Calculations on ScTa$_{3}$Ir$_{2}$Pt$_{2}$ intermetallic (space group Pmmm, No. 47) with GGA-PBE yield an average volume per atom of 16.4 A^3/atom.
Calculations on FePt2Zn (space group P4/mmm) with r²SCAN yield an average volume per atom of 14.1 A^3/atom.
With r²SCAN, we obtain for Co$_{2}$WAl intermetallic (space group Fm-3m, No. 225) an average volume per atom of 12.6 A^3/atom.
With r²SCAN, we obtain for Ba2Cu2Cd2S5 (space group C2/m) an average volume per atom of 23.1 A^3/atom.
With r²SCAN, we obtain for BaBeSiO$_{4}$ (space group Cm, No. 8) an average volume per atom of 13.7 A^3/atom.
Calculations on Tl$_{3}$InF$_{6}$ (thallium indium fluoride) (space group Fm-3m, No. 225) with HSE yield an average volume per atom of 20.9 A^3/atom.
Calculations on Ge$_{5}$As$_{4}$ (space group C2/m, No. 12) with r²SCAN yield an average volume per atom of 30.3 A^3/atom.
Calculations on YRuB$_{3}$ (yttrium ruthenium boride) (space group Cmcm, No. 63) (non-spin-polarized) with GGA-PBE yield an average volume per atom of 11.3 A^3/atom.
With r²SCAN, we obtain for LiCrH2 (space group C2/m) an average volume per atom of 8.6 A^3/atom.
Calculations on RbYbBr$_{3}$ (rubidium ytterbium bromide) (space group Pnma, No. 62) with r²SCAN yield an average volume per atom of 35.1 A^3/atom.
With r2SCAN+rVV10, we obtain for BaAu$_{2}$SnSe$_{4}$ (barium gold tin selenide) (space group I222, No. 23) an average volume per atom of 28.8 A^3/atom.
With r2SCAN0, we obtain for Li2CO3 (space group Cc) an average volume per atom of 9.1 A^3/atom. In experiments on Li2CO3 (C2/c), the volume is 9.74 Å³/atom (diffraction).